Computed values

1. Ge1 O6 Si2 (C2), -1.6% strain applied along the [001] axis: GGA-PBE calculated energy gap 4.6 eV
2. Ga1 N4 Ti3 (Pm-3m): GGA-PBE volume 10 Å³/atom
3. Zr2SnPtS8 (C2/m), +2.4% biaxial strain in the (100) plane, other dimensions held: GGA-PBE mean distance to the closest neighbouring atom 2.498 Å, minimum first-shell distance around Sn 2.598 Å, longest Sn bond length in the first coordination shell 2.697 Å
4. B4 Mn3 Ta1 (Pm): GGA-PBE a-axis lattice constant 7.303 Å, b lattice parameter 3.134 Å, lattice parameter c 7.308 Å, conventional-cell β 120.0 deg
5. Au3 Cu1 Pd1 (P3m1): r²SCAN average DOS within approximately ±0.2 eV of the Fermi level 0.318 states/eV per atom
6. Co1 Mn1 Ni1 Pd1 (Pmmm), (001)-plane biaxial strain: -1%: GGA-PBEsol average DOS within approximately ±0.2 eV of the Fermi level 1.302 states/eV per atom, spin polarization near the Fermi level -1.65 %, maximum local spin moment 3.058 μB, strain energy per atom 1.968 meV atom⁻¹, average in-plane normal stress (+ tensile, − compressive) -2.350 GPa
7. As2 Cd1 Sr1 Zn1 (P3m1): GGA-PBE volume 25 Å³/atom
8. Bi2 Ge1 Sb2 Se7 (P3m1): PBE0@PBE (remark: doubtful: the step to a band edge, which was taken from another method's bands, may not hold here) calculated energy gap 0.7 eV
9. Ni2 Si1 (Pnma), +1% [001] uniaxial strain, lateral dimensions fixed: GGA-PBEsol average DOS within approximately ±0.4 eV of the Fermi level 0.421 states/eV per atom, strain energy per atom 1.049 meV atom⁻¹, uniaxial tensile stress (negative in compression) 3.449 GPa
10. Au1 In1 Sb2 (P-4m2): MACE-MPA-0 (machine-learned potential) bulk elastic modulus 43 GPa
11. NiCu5 (C2/m), -2.25% biaxial strain in the (001) plane, other dimensions held: GGA-PBEsol mean distance to the closest neighbouring atom 2.445 Å, minimum first-shell distance around Ni 2.450 Å, longest Ni bond length in the first coordination shell 2.496 Å
12. Ca1 Fe2 Se4 (I41/amd): MACE-MPA-0 (machine-learned potential) (remark: doubtful: it relaxed to a cell whose proportions differ from the given one's by over 8%) softest optical mode frequency at q = 0 (negative if unstable) 60.62 cm-1
13. Nb1 O8 Ta1 Zr2 (P-4m2), pressurized to 2.5 GPa: GGA-PBEsol volume 11 Å³/atom
14. Ca1 Ge2 Hf1 Mg1 (Cmmm), (001) in-plane biaxial strain of +2%, no out-of-plane cell relaxation: GGA-PBEsol mean distance to the closest neighbouring atom 2.755 Å, minimum first-shell distance around Ca 2.954 Å, longest Ca bond length in the first coordination shell 3.301 Å
15. Mg1 O4 Sn1 Zn1 (Imma): PBE+D3(BJ) calculated lowest direct band-gap energy E_dir 1.469 eV
16. Cd5 Mg1 S3 Se3 (Pm): GGA-PBEsol a-axis lattice constant 7.257 Å, b lattice parameter 4.200 Å, lattice parameter c 10.27 Å, density 4.877 g/cc, mean distance to the closest neighbouring atom 2.528 Å, conventional-cell β 90.12 deg
17. Mo1 N1 (P63/mmc), +2.4% strain applied along the [0001] axis: SevenNet-0 (machine-learned potential) volume 10 Å³/atom; vs observed: unstrained Mo1 N1 (P63mc): volume = 10.01 Å³/atom (diffraction)
18. CuPt-type InGaP2, (0001)-plane biaxial strain: -0.75%: GFN1-xTB (tight binding) strain energy per atom 1.192 meV atom⁻¹, average in-plane normal stress (+ tensile, − compressive) -1.062 GPa
19. MgCdAs2O7 (C2): HSE06@PBE calculated lowest direct band-gap energy E_dir 4.375 eV
20. Cr2 O5 Pt1 (Cmcm): PBE+U heat of formation -1.7 eV/atom
21. Ga1 In1 La1 (P-6m2): SevenNet-0 (machine-learned potential) G_Hill 5.05 GPa, isotropic Young's modulus in the Voigt–Reuss–Hill (VRH) scheme 14.63 GPa, elastic constant C11 66.92 GPa, elastic constant C12 62.75 GPa, elastic constant C13 42.08 GPa, elastic constant C33 43.54 GPa
22. romarchite (SnO), (001) in-plane biaxial strain of -2.25%, no out-of-plane cell relaxation: r2SCAN+rVV10 average DOS within approximately ±0.2 eV of the Fermi level 0.067 states/eV per atom, strain energy per atom 11.92 meV atom⁻¹, average in-plane normal stress (+ tensile, − compressive) -4.901 GPa
23. Al2 La1 Lu1 O6 (Pmma): GGA-PBE longest Lu bond length in the first coordination shell 2.337 Å
24. cubic CsPbBr3 (Pm-3m): WC volume 41 Å³/atom; vs observed: volume = 40.45 Å³/atom (diffraction)
25. Nb1 O4 Y1 (P-4m2): r²SCAN (remark: doubtful: it includes the strain energy of another functional's geometry) heat of formation -3.2 eV/atom
26. Si2 W1 (Fm-3m): LDA volume 16 Å³/atom; vs observed: Si2 W1 (I4/mmm): volume = 13.48 Å³/atom (diffraction)
27. θ-TaN (P-6m2): AM05 volume 11 Å³/atom; vs observed: volume = 10.78 Å³/atom (diffraction)
28. Ge2 Ir1 Ni3 Si2 (Pm), (001) in-plane biaxial strain of +3%, no out-of-plane cell relaxation: r2SCAN+rVV10 average DOS within approximately ±0.2 eV of the Fermi level 0.299 states/eV per atom
29. Se4 Ti1 Zr1 (I-4m2), +1.5% strain applied along the [100] axis: PET-MAD-S 1.6 (machine-learned potential) volume 25 Å³/atom; vs observed: unstrained Se4 Ti1 Zr1 (P2/m): volume = 23.13 Å³/atom (diffraction)
30. As1 Nb4 P3 (C2), +3% strain applied along the [010] axis: PET-OMAD-S (machine-learned potential) strain energy per atom 6.674 meV atom⁻¹, uniaxial tensile stress (negative in compression) 4.420 GPa
31. Cl3 V1, ultrathin sheet, -1.2% in-plane biaxial strain: GGA-PBE magnetization M 0.5 μB/atom
32. C4 Co1 Y2 (Ibam): GGA-PBE volume 13 Å³/atom